{"formula": "CdZnO2", "sg": "P-4m2", "case": "+2.4% biaxial strain in the (001) plane", "xc": "PET-MAD-S 1.6 (machine-learned potential)", "atomic volume [Å^3/atom]": 14}
{"formula": "PdIr", "sg": "R-3m", "case": "ε_biax = +1.2% in the (0001) plane", "xc": "r2SCAN meta-GGA", "atomic volume [Å^3/atom]": 15}
{"formula": "berlinite (aluminum orthophosphate)", "experiment": "volume = 12.89 Å³/atom (diffraction)", "xc": "PET-OMat-S (machine-learned potential)", "atomic volume [Å^3/atom]": 14}
{"formula": "ordered YAlGe0.75Si0.25", "sg": "Amm2", "xc": "DFT-LDA", "atomic volume [Å^3/atom]": 19}
{"formula": "Li2MnN2", "sg": "P-3m1", "case": "+1.5% [1-100] uniaxial strain", "xc": "r2SCAN meta-GGA", "atomic volume [Å^3/atom]": 8}
{"formula": "Cd2PbO4", "sg": "Pbam", "xc": "PET-OMAD-S (machine-learned potential)", "atomic volume [Å^3/atom]": 13}
{"formula": "Pb3ZrSn2O9", "sg": "Pmm2", "xc": "r2SCAN meta-GGA", "atomic volume [Å^3/atom]": 14}
{"formula": "ordered W0.75Mo0.25SSe", "sg": "Cm", "case": "ε_biax = +1.6% in the (100) plane", "xc": "SevenNet-l3i5+D3(BJ) (machine-learned potential)", "atomic volume [Å^3/atom]": 19}